DFT results

According to r2SCAN0, tetragonal BeCN2 (I-42d) (external pressure of 12 GPa) has a theoretical energy gap of 6.57 eV.
According to MN15-L, Cd3Se2Te (Imm2) has a theoretical energy gap of 0.93 eV.
At the r2SCAN+D3(BJ)-ATM level, Sc3VO4Br4 (Fmm2) (at 1.5 GPa) shows a theoretical energy gap of 1.13 eV.
According to TPSSh, trigonal BaHfV2O8 (barium hafnium vanadium oxide) (P-3m1) has a theoretical energy gap of 4.12 eV.
At the r²SCAN level, monoclinic BaSr3Mg2As3P (Cm) shows a theoretical energy gap of 1.44 eV.
According to HISS+SOC, InAlP2 (I-42d) has a theoretical energy gap of 2.59 eV. As measured, In0.5Al0.5P (zincblende random alloy, F-43m) has a smallest direct gap of 2.6 eV (film, low-temperature optical absorption).
According to HSE, hexagonal rubidium dibromoiodate (P63/mmc) (lattice parameters set to KIBr2 values) has a theoretical energy gap of 3.04 eV.
At the HISS level, tetragonal intermetallic RuCu8 (I4/mmm) (external pressure of 6 GPa) shows a theoretical energy gap of 0.00 eV.
At the DD-RSH-CAM level, PbCdSn2Se4 (C2/m) shows a theoretical energy gap of 0.58 eV.
At the HSE level, tetragonal intermetallic TaNbAu2 (P4/mmm) (lattice parameters set to TaNbPd2 values) shows a theoretical energy gap of 0.00 eV.
At the vdW-DF-cx level, cubic intermetallic Y2ZnAl (Fm-3m) shows a theoretical energy gap of 0.00 eV.
According to DSH, monoclinic HfZrS3Se (Pm) (uniaxial ε_[001] = +2%, ε_⊥ = 0) has a theoretical energy gap of 1.85 eV.
According to M06-SX, trigonal Pb3Zr2TiO9 (lead zirconium titanium oxide) (P3m1) has a theoretical energy gap of 4.33 eV.
According to r²SCAN, tetragonal Hg3Zn2Te5 (mercury zinc telluride) (I-4m2) (ε_[001] = -1.2%, uniaxial) has a theoretical energy gap of 0.27 eV.
According to LDA, monoclinic BaSiSe3 (C2/m) has a theoretical energy gap of 1.91 eV.
At the HSE level, A15 V3Pt (ε_[110] = -1.5%, uniaxial) shows a theoretical energy gap of 0.00 eV. Experimentally, unstrained V3Pt (Pm-3n) has a band gap of 0 eV (a metal, no gap).
According to HSE12s, trigonal SrAg2Se2 (strontium silver selenide) (P-3m1) (lattice parameters set to SrAg2S2 values) has a theoretical energy gap of 1.78 eV.
At the HSEsol level, orthorhombic VMoN (vanadium molybdenum nitride) (Imma) (lattice parameters set to TiMoN values) shows a theoretical energy gap of 0.00 eV.
According to HSE, InGaAl4N3P3 (Cm) has a theoretical energy gap of 1.05 eV.
According to HSE, IrNiCu (P3m1) has a theoretical energy gap of 0.00 eV.
At the HSE03 level, trigonal Hf3GeSn2 (P3m1) shows a theoretical energy gap of 0.00 eV.
At the HSE06+D3 level, trigonal TiAs2O6ClF (P3) shows a theoretical energy gap of 4.99 eV.
At the r²SCAN level, rhombohedral SrGaB2S6 (R-3) shows a theoretical energy gap of 0.00 eV.
At the GGA-PBEsol level, hexagonal HfNbCGa (P63mc) shows a theoretical energy gap of 0.00 eV.
According to HSE, HgMg3SeTe3 (P3m1) has a theoretical energy gap of 1.40 eV.
At the evGW0@PBEsol level, monoclinic Sr2H4SeS3 (Cm) (uniaxial ε_[001] = -3%, ε_⊥ = 0) shows a theoretical energy gap of 5.28 eV.
At the r²SCAN level, monoclinic SnSi5 (tin silicide) (P2/m) (lattice parameters set to GeSi5 values) shows a theoretical energy gap of 0.00 eV.
At the SCAN level, trigonal BaPb2N2 (barium lead nitride) (P-3m1) shows a theoretical energy gap of 0.34 eV.
According to WC, MgCu2SiS4 (Pmn21) (+0.5% biaxial strain in the (001) plane) has a theoretical energy gap of 1.66 eV. Measurements on unstrained MgCu2SiS4 (Pmn21) find an optical gap of 3.2 eV (at an unstated temperature, by diffuse reflectance).
According to HSE, M-YTaO4 (C2/c) (at 3 GPa) has a theoretical energy gap of 5.74 eV. Measurements on YTaO4 (C2/c) at ambient pressure find a band gap of 5.0 eV (transmittance).
According to DD-r2SCANH, monoclinic hafnium titanate (P21/m) (lattice parameters set to HfSnO4 values) has a theoretical energy gap of 4.81 eV. Experiment gives HfTiO4 (orthorhombic, Pbcn) an optical gap of 3.42 eV (film, annealed, indirect allowed transition, XPS Hf:Ti 0.38:0.62, optical absorption).
At the HSE12 level, MoPt2-type WPt2 ((001) in-plane biaxial strain of +2%) shows a theoretical energy gap of 0.00 eV.